First-principles data

Q: What does r2SCAN give for Ba2N4Os (P21/m, No. 11)?
A: The formation energy is -0.65 eV/atom.

Q: What does vdW-DF3-opt2 give for Ag2IrBr6 (P-31m)?
A: The formation energy is -0.28 eV/atom.

Task: estimate the r²SCAN+rVV10 result for Cl4F2PtRb2 (I4/mmm, No. 139).
Answer: formation energy -1.80 eV/atom

Task: estimate the r²SCAN+rVV10 result for GeInSr2 (Amm2, No. 38).
Answer: formation energy -0.66 eV/atom

Q: What does r2SCAN give for Cd2LaNi (Cmcm, No. 63)?
A: The formation energy is -0.36 eV/atom.

Q: What does r²SCAN+rVV10 give for Ag3O (P-31m, No. 162)?
A: The formation energy is -0.14 eV/atom.

Task: estimate the r2SCAN result for F2HLi3Pd (P3m1, No. 156).
Answer: formation energy -1.91 eV/atom

Q: What does r2SCAN give for PtReW (Ama2, No. 40)?
A: The formation energy is -0.10 eV/atom.

Q: What does r²SCAN+rVV10 give for Te2Yb (P4/nmm, No. 129)?
A: The formation energy is -1.24 eV/atom.

Q: What does r²SCAN+rVV10 give for Br3CsHg (P3121, No. 152)?
A: The formation energy is -1.19 eV/atom.

Q: What does PBEsol give for Ac2HfMgO6 (P21/c, No. 14)?
A: The formation energy is -3.38 eV/atom.

Task: estimate the r2SCAN result for MgPt (P213, No. 198).
Answer: formation energy -0.75 eV/atom
In experiments on MgPt (P213), the formation enthalpy is -157 kJ/mol (give or take 0.022, at 298 K, by solution calorimetry).

Q: What does PBE give for CaPt3 (Pm-3m, No. 221)?
A: The formation energy is -0.57 eV/atom.

Task: estimate the r2SCAN result for Li2Zr2P3 (R-3m).
Answer: formation energy -1.22 eV/atom

Q: What does PBE give for InPb2Te (R-3m, No. 166)?
A: The formation energy is -0.03 eV/atom.

Q: What does r²SCAN+rVV10 give for CdCl4Na2 (Pbam, No. 55)?
A: The formation energy is -1.84 eV/atom.